First-principles data

Task: estimate the WC result for Li2MnFeAs2O8 (space group #26) (remark: not the ground state).
Answer: largest local magnetic moment (spin contribution) 4.382 μ_B

Q: What does DFT (r2SCAN) give for ordered VAl0.5Ga0.5O3 (space group #146)?
A: The largest local magnetic moment (spin contribution) is 1.852 μ_B.

Q: What does optB88-vdW give for the (100) surface of O'3-NaNiO2 (space group #12) (5.0-Å-thick slab) (remark: doubtful: the cells may differ in a second way, such as a distortion that only some of them made, so their differences needn't come from the stated change)?
A: The largest local magnetic moment (spin contribution) is 0.626 μ_B.

As measured, MgCr2O4 (Fd-3m) has an ordered moment of 2.2 μB (spinel, for Cr).
Q: What does DFT (r2SCAN) give for spinel MgCr2O4 (remark: not the ground state)?
A: The largest local magnetic moment (spin contribution) is 2.896 μ_B.

Task: estimate the LAK result for a Ba-for-K substitution (BaK) in K2PdCl4 (space group #123) (+0.75% biaxial strain in the (001) plane, 1/8 doping).
Answer: largest local magnetic moment (spin contribution) 0.182 μ_B

Q: What does DFT-PBE give for elpasolite Rb2NaFeF6?
A: The largest local magnetic moment (spin contribution) is 4.152 μ_B.

Task: estimate the HSE03 result for Ba4FeNiO8 (space group #7).
Answer: largest local magnetic moment (spin contribution) 2.943 μ_B

Q: What does DFT-PBEsol give for a neutral Si vacancy in jadeite (NaAlSi2O6) (space group C2/c) (40-atom cell) (remark: doubtful)?
A: The largest local magnetic moment (spin contribution) is 0.703 μ_B.